Computed values

G₀W₀@r2SCAN gives MgCd<sub>2</sub>ZnSe<sub>4</sub> (space group No. 82) a calculated G0W0 band gap to which the spectrum is shifted of 2.58 eV and a calculated E<sub>g</sub>^QP (G₀W₀) of 2.58 eV.
r²SCAN gives the (110) surface of Ba<sub>2</sub>Ga<sub>3</sub>Sn (space group No. 25) a work function Φ of 3.13 eV.
r2SCAN+rVV10 gives the (001) surface of SrB<sub>2</sub>O<sub>4</sub> (space group No. 60) a valence band maximum below the vacuum level of 6.14 eV.
r²SCAN gives In2Ti2O7 (space group C2/m) a density ρ of 4.82 g/cc, a decomposition energy (negative if stable) of 33 meV/atom and a cohesive energy per atom of 5.72 eV per atom.
r2SCAN+rVV10 gives the (110) surface of Ga2PbTe (space group I-42d) a surface energy γ of 0.47 J m⁻².
B3LYP predicts that LiCuZrTe<sub>3</sub> (space group No. 12) (remark: with spin-orbit coupling) has a decomposition energy (negative if stable) of 33 meV/atom.
r²SCAN gives the (0001) surface of NiAs2O6 (space group P-31m) (remark: may be polar) a surface energy γ of 2.08 J m⁻².
In experiments on Cd5Te4Se (alloy, F-43m), the band gap is 1.43 eV (photoluminescence). HSE predicts that Cd5Te4Se (space group I-4) has a calculated E<sub>g</sub> of 1.52 eV.